Calculated properties

Compound  Space group  System  Functional  Remark  Volume per atom [Å^3/atom]  experiment
β-PdH  -  under biaxial strain of +1.6% in the (001) plane  DFT-r2SCAN  -  8.7  unstrained PdH (Fm-3m): volume 8.52 Å³/atom (diffraction)
GeSi2P4  P21/m  -1.2% biaxial strain in the (100) plane  DFT-PBEsol  -  21.7  -
alpha-GeTe  R3m  -1.6% biaxial strain in the (0001) plane  DFT-PBEsol  -  25.7  unstrained GeTe (Fm-3m): volume 27.16 Å³/atom (diffraction)
Ga3Y  Pm-3m, No. 221  -  DFT (LDA)  -  18.0  -
Zr2Ni  I4/mcm  -  MACE-MPA-0 (machine-learned potential)  -  18.7  volume 18.32 Å³/atom (diffraction)
Fe6Mg2Ca2O13  Pm, No. 6  -  PBE+U  -  12.3  -
GeSiO4  P63, No. 173  under biaxial strain of -0.5% in the (0001) plane  rigid-ion Morse (force field)  doubtful  18.7  -
NbTiSi2  Cmmm, No. 65  under biaxial strain of +1.2% in the (001) plane  DFT-PBE  -  15.6  -
19H-SiC  -  under biaxial strain of +2% in the (10-10) plane  Vashishta (force field)  -  10.6  unstrained SiC (P3m1): volume 10.34 Å³/atom (diffraction)
PbTe  Cmcm, No. 63  -  GFN1-xTB (tight binding)  -  30.2  PbTe (Fm-3m): volume 33.90 Å³/atom (diffraction)
CdHg2ZnTe4  Pmm2  +1.2% uniaxial strain along [001]  Stillinger-Weber (force field)  -  32.5  -
fluorite HfH2  Fm-3m, No. 225  -  PW91  -  8.8  HfH2 (I4/mmm): volume 8.79 Å³/atom (diffraction)
MoCr2O9  Cmmm, No. 65  -  SevenNet-l3i5 (machine-learned potential)  -  14.1  -
Au9Pd13Eu4  P-6m2, No. 187  -  PBE+U  -  20.6  -
InLiTl2Cl6  P-3m1, No. 164  uniaxial [0001] strain of -2%  PET-OMat-S (machine-learned potential)  -  28.4  -
NbMoHfN3  Imm2, No. 44  under 16 GPa  MACE-MPA-0 (machine-learned potential)  -  10.6  -